First-principles data

Within BLYP, YAG (Y3Al5O12) (Ia-3d) is found to have a length of lattice vector a of 12.200 Å. Experiment gives it a = 12.009 Å.

Within hybrid DFT (HSE06), AgAlTe2 (I-42d) is found to have a length of lattice vector a of 6.384 Å and a c of 12.092 Å. As measured, it has a = 6.29, c = 11.83 Å (experiment).

Within DD-RSH-CAM with spin-orbit coupling, tetragonal AgGaS2 (on the r2SCAN structure) is found to have a calculated E_g (direct) of 2.79 eV. As measured, it has a band gap of 2.56 eV.

BaSm2Ti4O12 (Pm) was studied in DFT (LDA), where its length of lattice vector a equals 12.037 Å, its lattice parameter b equals 7.520 Å, its c equals 22.037 Å and its lattice angle β equals 90.33 degrees.

zinc-blende GaN was studied in rVV10 (remark: without LO-TO splitting), where its highest Γ-point phonon frequency equals 510 cm⁻¹. When GaN (F-43m) is measured, the highest zone-centre phonon is 552 cm⁻¹.

NiAs-type PtPb was studied in DFT-PBEsol, where its length of lattice vector a equals 4.298 Å and its c equals 5.475 Å. When it is measured, a = 4.26, c = 5.47 Å (diffraction).

Within r²SCAN+U, Ba2CoWO6 (Fm-3m) (remark: in its own antiferromagnetic order) is found to have a total magnetic moment per atom of 0.00 μB/atom. In experiments on it, the saturation moment per atom is 0.21 μB (in a saturating field, 1.6 K, pulsed-field magnetization).

hemimorphite (Zn4Si2O7(OH)2·H2O) was studied in MS2, where its length of lattice vector a equals 8.407 Å, its lattice parameter b equals 10.735 Å and its c equals 5.091 Å. When it is measured, a = 8.367, b = 10.73, c = 5.115 Å (diffraction, on the paper's own axes).

Within HSE06+D3, SmCrO3 (Pnma) is found to have a length of lattice vector a of 5.472 Å, a lattice parameter b of 7.570 Å and a c of 5.299 Å. Measurements on SmCrO3 (Pnma) find a = 3.812 Å (perovskite, cubic or pseudocubic cell, on the paper's own axes).

NaSc(SeO3)2 (Pnma) (on the r2SCAN structure) was studied in PBE0, where its calculated E_g (direct) equals 6.20 eV. In the lab, it shows an optical gap of 5.5 eV (298 K, UV-vis diffuse reflectance).

rock-salt BaO was studied in revPBE, where its average volume per atom equals 22.2 A^3/atom.

Nb5Ga3 (I4/mcm) was studied in BEEF-vdW, where its ΔE_f equals -0.31 eV per atom. Experimentally, it has a formation enthalpy of -212 kJ/mol (give or take 0.018, by direct synthesis calorimetry).

wurtzite CdSe was studied in optB86b-vdW, where its isotropic shear modulus equals 13.2 GPa, its aggregate Young's modulus equals 36.2 GPa, its Poisson's ratio of a randomly oriented polycrystal equals 0.376, its c11 equals 67.3 GPa, its c12 equals 42.6 GPa and its c13 equals 35.8 GPa. As measured, CdSe (P63mc) has a shear modulus of 15.29 GPa (polycrystal, 295 K, from pulse-echo speeds of sound), a Young's modulus of 50 GPa, a Poisson's ratio of 0.37, a C11 of 74.1 GPa (hexagonal, single crystal, constant electric field), a C12 of 45.2 GPa and a C13 of 39.3 GPa (at room temperature, on a single crystal).

LiSrBO3 (P2_1/c) (on the r2SCAN structure) was studied in QSGW, where its calculated electronic band gap equals 9.22 eV. In experiments on LiSrBO3 (P21/c), the optical gap is 5.81 eV (powder, Gd-doped phosphor study, sol-gel, diffuse reflectance).

sillenite Bi12GeO20 was studied in r²SCAN+D3 (remark: of the electrons alone, at long wavelengths), where its n equals 2.40 and its optical birefringence equals 0.000. Experimentally, it has a refractive index of 2.55 (body-centred cubic, at 510 nm, 298 K).

zinc-blende AlP (on the r2SCAN structure) was studied in QSGW with the vertex, where its calculated electronic band gap equals 2.72 eV. In experiments on it, the band gap is 2.45 eV (300 K, indirect absorption edge).